DFT results

Calculations on BNH2 in P43212 (at 1.5 GPa) with HSE06+D3(BJ) yield a calculated energy band gap of 6.08 eV.
With OFR2, we obtain for cubic AlSe2 in Pa-3 (remark: doubtful: it includes the strain energy of another functional's geometry) a heat of formation of -0.55 eV per atom.
Calculations on Pb6MoW3O18 in R3 with DFT-PBEsol yield a heat of formation of -1.78 eV per atom.
With DFT-HSE06, we obtain for PtZn7 in Fm-3m (remark: doubtful: it includes the strain energy of another functional's geometry) a heat of formation of -0.19 eV per atom.
Calculations on triclinic Ag2Mo2O7 (silver dimolybdate) in P-1 (+1% equibiaxial strain in (100)) with DFT-PBEsol yield an atomic volume of 13.5 Å3/atom. As measured, unstrained Ag2Mo2O7 (P-1) has a volume of 13.36 Å³/atom (diffraction).
Calculations on monoclinic B6As5Sb in Cm ((001)-plane biaxial strain: +2%, cell clamped out of plane) with HSE12s yield a calculated direct gap Eg,dir of 1.647 eV.
With DFT-r2SCAN, we obtain for LaY3Si4 in Pm (Amm2 order with 39% unlike pairs) an a-axis length of 4.420 Å, a lattice parameter b of 6.454 Å, a unit-cell edge length c of 6.762 Å, a density of 4.717 g/cm³ and a mean distance to the closest neighbouring atom of 2.744 Å.
Calculations on rhombohedral Cd7MgSeTe7 in R3m with SevenNet-0 (machine-learned potential) yield a heat of formation of -0.55 eV per atom.
With PET-MAD-S 1.6+D3(BJ) (machine-learned potential), we obtain for β-beryllium oxide (+1% equibiaxial strain in (100)) a strain energy of 1.856 meV atom⁻¹ and an average in-plane stress (tensile positive) of 4.244 GPa.
With MACE-MPA-0 (machine-learned potential), we obtain for tetragonal Cr2Pt9Cu in I4/mmm (I4/mmm ordered phase, 67% dissimilar pairs) a S-wave velocity of the polycrystalline material of 2.303 km/s and a Debye characteristic temperature from elastic data of 311.7 K.
Calculations on cubic Mg6TiO8 in Fm-3m (+2% [001] uniaxial strain, lateral dimensions fixed) with DFT-r2SCAN (remark: doubtful) yield a me* of 3.15 m_0.
With HSE03, we obtain for C11b NbSi2 in I4/mmm (+6.75% shear strain between [100] and [001]) a density of states within about 0.2 eV of the Fermi energy of 0.268 states/eV per atom and an average Fermi velocity of 7.821 10⁵ m/s.